First-principles data

Crystal  Symmetry  Functional  Remark  Calculated band gap Eg [eV]  measured
orthorhombic CoHfLaSi  Amm2  DFT-r2SCAN  -  0.00  -
trigonal InZn₂AgS₄  P3m1  r2SCAN+rVV10  -  1.42  Ag0.5In0.5ZnS2 (alloy): optical gap = 1.95 eV (solid solution of ZnS and AgInS2)
Cs2AuBi  Cmme  DFT-HSE06  -  1.27  -
Na6Ag6ClF23  Cm  DFT-HSE06  -  2.40  -
BaTiS3  Cmc21  r2SCANh  -  0.77  BaTiS3 (quasi-1D hexagonal, P63cm): band gap = 0.35 eV (polarised infrared transmission)
trigonal BiSI (bismuth sulfoiodide)  P3m1  r2SCAN+rVV10  -  2.13  BiSI (Pnma): band gap = 1.59 eV
monoclinic RuGdO₄  Pc  DFT-HSE06  -  2.18  -
ScAs3Se6  P-1  r2SCAN+rVV10  -  0.96  -
rhombohedral PaRbN₂  R-3m  DFT-HSE06  -  3.09  -
orthorhombic BiSr₂Ba₂SbTe  P2₁2₁2₁  optB86b-vdW  -  1.16  -
trigonal NdCaNaF₆  P3  r2SCAN0  4f levels left out  11.14  -
tetragonal Th₃SbAs₃  P4/nmm  DFT-HSE06  -  0.00  -
Ni2In-type calcium fluoride  -  an optimally tuned hybrid  -  11.22  CaF2 (Fm-3m): band gap = 12.1 eV
monoclinic AuCrMg₂  C2/m  DFT-r2SCAN  -  0.00  -
triclinic PbCaSb₂O₈  P-1  DFT-HSE06  -  2.09  -
monoclinic Al₂AgNaS₄  Pc  r2SCANh  -  3.67  -
cubic Pb₄Pd₄VZr₃  P-43m  DFT-r2SCAN  -  0.00  -
CuNiF8  C2/c  DFT-HSE06  -  2.43  -
CsCl-type strontium oxide  -  DFT-r2SCAN  -  3.31  SrO (Fm-3m): band gap = 5.7 eV
tetragonal SnCs₄Te₄  I-42m  r2SCAN+rVV10  -  2.06  -
monoclinic GaTe₂O₄F₃  C2/c  G0W0 with spin-orbit coupling  -  6.28  -
monoclinic PtY₂Se₅  C2/m  r2SCAN+rVV10  -  0.91  -
orthorhombic Fe₂MnB₂  Cmmm  DFT-r2SCAN  -  0.00  -
trigonal SrB₂O₃F₂  P321  DFT-HSE06  -  9.05  -